First-principles data

Task: estimate the HSE result for tetragonal PuPa2SrO8 (I-4m2).
Answer: theoretical band gap 2.77 eV

Task: estimate the r²SCAN result for hexagonal V2GeN (P63/mmc).
Answer: theoretical band gap 0.00 eV
Experimentally, it has a band gap of 0 eV (metallic, no gap).

Q: What does GW (G0W0@r²SCAN) give for cubic Rb2SiF6 (rubidium silicofluoride) (Fm-3m)?
A: The theoretical band gap is 12.51 eV.

Task: estimate the r²SCAN result for monoclinic Ga2NiCa2 (C2/m).
Answer: theoretical band gap 0.00 eV

Task: estimate the HSE result for monoclinic CuCeLiS3 (P21/m).
Answer: theoretical band gap 1.10 eV

Task: estimate the r²SCAN+rVV10 result for monoclinic Bi4SbS7 (Cm).
Answer: theoretical band gap 0.00 eV

Task: estimate the HSE result for K2BaSnTe4 (I-42m).
Answer: theoretical band gap 1.57 eV

Task: estimate the HSE result for FeNi2ZnC (P4/mmm).
Answer: theoretical band gap 0.00 eV

Task: estimate the r²SCAN+U+rVV10 result for triclinic TiIn2KBr6 (P-1).
Answer: theoretical band gap 1.34 eV

Task: estimate the HSE result for cubic Pa6NCl15 (Im-3m).
Answer: theoretical band gap 0.98 eV

Q: What does r²SCAN give for tetragonal NiMg3Sc4 (P4/mmm)?
A: The theoretical band gap is 0.00 eV.

Q: What does r²SCAN+rVV10 give for K8SnSb4 (Fd-3m)?
A: The theoretical band gap is 0.48 eV.